First-principles data

Formula & Symmetry & Case & experimental value & Functional & Remark & Result \\
\hline
Al$_{3}$AsP$_{2}$ & P3m1, No. 156 & - & - & MACE-MPA-0 (machine-learned potential) & - & shear modulus (Hill average) 41.08 GPa; Young's modulus (Hill average) 107.4 GPa; elastic constant C11 157.2 GPa; elastic constant C12 64.92 GPa; elastic constant C13 55.11 GPa; elastic constant C33 169.1 GPa \\
LiPd$_{3}$ & Pm-3m, No. 221 & - & - & GGA-PBE & - & bulk modulus 122 GPa \\
Mo (molybdenum) & - & +0.8% biaxial strain in the (001) plane & unstrained Mo (Im-3m): volume = 15.58 Å³/atom (diffraction) & PET-OMAD-S (machine-learned potential) & - & volume 15.5 Å³/atom \\
AlVO4 & I41/a & - & - & RPBE & doubtful: it includes the strain energy of another functional's geometry & energy of formation -2.14 eV/atom \\
GeSi$_{3}$ & Imm2, No. 44 & +0.5% biaxial strain in the (010) plane & - & SevenNet-0 (machine-learned potential) & - & lowest optical phonon at the zone centre (negative if imaginary) 94.37 cm⁻¹ \\
S & P3121 & - & S (amorphous, glassy): Poisson's ratio = 0.379 (273 K) & GGA-PBE & - & elastic constant C33 92.64 GPa; elastic constant C44 0.80 GPa; Poisson's ratio (Hill average) 0.251 \\
PbMgSeTe & R3m & on the lattice of PbCdSeTe & - & GGA-PBEsol & without LO-TO splitting & top optical phonon 192 cm-1 \\
In3GaTe2Se2 & P3m1 & - & - & r²SCAN+rVV10 & - & mean electron mass 0.09 m_e \\
GaN$_{3}$Sc$_{2}$ & I4/mmm, No. 139 & -1.2% uniaxial strain along [001] & - & GGA-PBEsol & - & calculated smallest direct gap 0.366 eV \\
ZrSiO$_{4}$ (zirconium orthosilicate) & Cmmm, No. 65 & at 3 GPa & - & DFT-LDA & - & mean electron mass 0.60 m_e \\
CuAu-ordered AlAs$_{2}$Ga & P-4m2, No. 115 & - & - & SCAN & - & calculated band gap 1.20 eV \\
KF (potassium fluoride) & Fm-3m, No. 225 & +2% uniaxial strain along [001], other dimensions held & - & r²SCAN+D3(BJ)-ATM & - & mean electron mass 0.55 m_e \\